{"compound": "Ti5Nb", "space_group": "P6/mmm", "system": "Zr substituting for Ti (14-fold site), 1 in 30", "method": "PBE", "mean density of states in a window of roughly ±0.4 eV centred on E_F [states/eV per atom]": 1.338}
{"compound": "PbSiN2", "space_group": "#156", "method": "PBE+D3(BJ)", "volume per atom [Å3/atom]": 15}
{"compound": "Sn2Ta2O7", "space_group": "Fd-3m", "method": "SevenNet-0 (machine-learned potential)", "volume per atom [Å3/atom]": 14, "experimental value": "volume = 13.08 Å³/atom (diffraction)"}
{"compound": "AlB3N2P2", "space_group": "#8", "system": "(010) surface plane, 6.1 Å film", "method": "r2SCAN", "ionization potential (IP) [eV]": 5.0}
{"compound": "CdZnSeS", "space_group": "I212121", "method": "Stillinger-Weber (force field)", "volume per atom [Å3/atom]": 24}
{"compound": "ordered Hf0.5Ti0.5SSe", "space_group": "#6", "method": "LDA", "remark": "doubtful", "mean density of states in a window of roughly ±0.2 eV centred on E_F [states/eV per atom]": 0.157}
{"compound": "ZnFe2LiAs2", "space_group": "#51", "system": "(110) surface plane, 5.8 Å film", "method": "rVV10", "remark": "doubtful", "mean density of states in a window of roughly ±0.2 eV centred on E_F [states/eV per atom]": 0.942}
{"compound": "RhCo", "space_group": "P-6m2", "system": "(11-20) surface, 3.9 Å film", "method": "PBEsol", "specific surface energy [J m⁻²]": 2.7}
{"compound": "Ga2AlN2As", "space_group": "P3m1", "method": "PBEsol", "formation energy [eV/atom]": -0.5}
{"compound": "GeSiCSn", "space_group": "#160", "system": "Ga at the Si position, 1 in 7", "method": "PBEsol", "lattice constant a [Å]": 3.716, "unit-cell parameter c [Å]": 18.57, "average distance from the impurity site to its closest neighbour [Å]": 2.025, "change in average atomic volume [%]": 0.378}
{"compound": "ordered Hf0.5Ti0.5NbN2", "space_group": "#25", "system": "neutral Ti vacancy defect, 32-atom cell, from the pure elements", "method": "PBEsol", "E_form [eV]": 4.2}
{"compound": "MoSeTe", "space_group": "#186", "method": "r²SCAN+rVV10", "directionally averaged hole effective mass (harmonic mean) [m_e]": 1.087}
{"compound": "wurtzite Si0.5Ge0.5", "space_group": "#186", "method": "GFN1-xTB (tight binding)", "ΔE_mix vs. P63/mmc Si and P63/mmc Ge [meV/atom]": -50.06}
{"compound": "α-germanium(II) selenide", "method": "PET-OMat-S (machine-learned potential)", "remark": "doubtful: it includes the strain energy of another functional's geometry", "formation energy [eV/atom]": -0.2, "experimental value": "formation enthalpy = -50.3 kJ/mol (298.15 K, fluorine combustion calorimetry)"}
{"compound": "Y2CdZrO6", "space_group": "P21/c", "method": "PBE", "remark": "doubtful", "directionally averaged hole effective mass (harmonic mean) [m_e]": 1.310}
{"compound": "GaAl2NAs2", "space_group": "Imm2", "method": "PET-OMAD-S (machine-learned potential)", "bulk modulus K [GPa]": 86}